Crystal; Symmetry; Case; Theory; Remark; Result; experimental value
rhombohedral Pb4CdS3Se2(11-20) surface; R3m; slab thickness = 6.2 Å; DFT-HSE06; doubtful: the cell's symmetry or starting geometry may have kept it from a lower structure; conduction band minimum below the vacuum level 3.9 eV; -
Fe3GeTe2; P63/mmc; -; HSE06+D3(BJ); -; magnetic moment 1.3 Bohr magnetons per atom; saturation moment per atom 0.7391 μB (2 K, vibrating-sample magnetometry)